First-principles data

A (110) slab of Cr2Rh3Zn intermetallic (space group #123) (8.5 Å film) was studied in DFT (PBEsol), where its calculated band gap equals 0.00 eV.
the magnesium copper oxide MgCu3O4 (space group #65) was studied in DFT (PBEsol), where its calculated band gap equals 0.00 eV.
Within DFT (PBEsol), zinc-blende beryllium telluride is found to have a calculated band gap of 1.84 eV. Experiment gives BeTe (F-43m) a band gap of 2.8 eV (indirect).
Within HSE06 hybrid DFT, a (100) slab of BaPd2Ag4 intermetallic (space group #139) (10.5 Å film) is found to have a calculated band gap of 0.00 eV.
the Mg5SSe4(010) surface (space group #71) (8.1 Å film) was studied in HSE06 hybrid DFT, where its calculated band gap equals 2.74 eV.
A (10-10)-oriented film of Hf3RhPd2Al3 intermetallic (about 12 Å thick (on the ordered crystal's own axes), with Pt for the outermost Pd) was studied in HSE06 hybrid DFT, where its calculated band gap equals 0.00 eV.
the tin germanide Sn3Ge4 (space group #12) was studied in TM, where its calculated band gap equals 0.00 eV.
Within DFT (PBEsol), Cd2Zn3HgS5Te (space group P1) is found to have a calculated band gap of 0.97 eV.
Within HISS, the (10-11) surface of CdCo2F6 (space group P-31m) (13.2 Å film) is found to have a calculated band gap of 5.13 eV.
Within HSE06 hybrid DFT, a (110) slab of Hf3Mn2Pd intermetallic (space group #123) (9.0 Å film) is found to have a calculated band gap of 0.00 eV.
Within B3LYP, the cesium indium bromide Cs2InBr5 (space group #123) is found to have a calculated band gap of 3.23 eV.
Within HSE06 hybrid DFT, a (110)-oriented film of MgSc2Ir intermetallic (about 9 Å thick (on the ordered crystal's own axes), with Co for the outermost Ir) is found to have a calculated band gap of 0.00 eV.
The (100) surface of La2RhAl4Ge2 (space group I4/mmm) (8.5 Å film) was studied in r²SCAN+SOC, where its calculated band gap equals 0.00 eV.
A (001)-oriented film of Ta4Mo intermetallic (about 8 Å thick ({100} on the underlying cubic axes), with V for the outermost Ta) was studied in HSE06 hybrid DFT, where its calculated band gap equals 0.00 eV.
PdNi2Au3Sn6 intermetallic (space group #164) was studied in r2SCAN meta-GGA, where its calculated band gap equals 0.00 eV.
The (010) surface of LiTlZnSe2 (space group C2/m) (8.3 Å film) was studied in HSE06 hybrid DFT, where its calculated band gap equals 2.74 eV.
Within HSE06 hybrid DFT, the (11-20) surface of Ru4RhNi (space group P3m1) (4.0 Å film) is found to have a calculated band gap of 0.00 eV.
Within HSEsol, a (110)-oriented film of MnNi2Al3 intermetallic (about 8 Å thick, with In for the outermost Al) is found to have a calculated band gap of 0.00 eV.
CdZn3S3Te (space group #8) was studied in HSE06 hybrid DFT, where its calculated band gap equals 1.20 eV.
A (001)-oriented film of Zr3Sn intermetallic (about 10 Å thick, with Pb for the outermost Sn) was studied in HSE06 hybrid DFT, where its calculated band gap equals 0.00 eV.
MgZrSb (space group I4/mmm) was studied in DFT (PBEsol), where its calculated band gap equals 0.00 eV.
Within HSE12, the ruthenium palladium nickel silicide Ru2PdNiSi4 (space group #6) is found to have a calculated band gap of 0.00 eV.
Within HSE06 hybrid DFT, the (010) surface of K2SrCd2O4 (space group C2/m) (5.6 Å film) is found to have a calculated band gap of 2.70 eV.
Within PBEsol+DMFT, La2Cr2CSi2 (space group I4/mmm) is found to have a calculated band gap of 0.00 eV.
Within HSE06 hybrid DFT, Y4Ga2Sn3Ge (space group Cm) is found to have a calculated band gap of 0.00 eV.
MgCd7Ga intermetallic (space group #42) was studied in HSE06 hybrid DFT, where its calculated band gap equals 0.00 eV.
A (11-20) slab of lanthanum bismuth sulfide La3Bi2S (space group #164) (4.5 Å film) was studied in HISS, where its calculated band gap equals 0.00 eV.
A (010) slab of manganese zinc fluoride MnZnF4 (space group #14) (9.6 Å film) was studied in HSEsol (remark: not the ground state), where its calculated band gap equals 3.86 eV.
The (001) surface of ThPt2 (space group I4/mmm) (21.5 Å film) was studied in r2SCAN meta-GGA, where its calculated band gap equals 0.00 eV. Measurements on bulk ThPt2 (I4/mmm) find a band gap of 0 eV (metallic, no gap).
Within HSE06 hybrid DFT, Zr4Ru (space group R-3m) is found to have a calculated band gap of 0.00 eV.
Within mBEEF, Ag2In2GeO6 (space group #12) is found to have a calculated band gap of 0.98 eV.
Within vdW-DF2, a (100) slab of barium ruthenium phosphide BaRuP (space group #129) (4.0 Å film) is found to have a calculated band gap of 0.00 eV.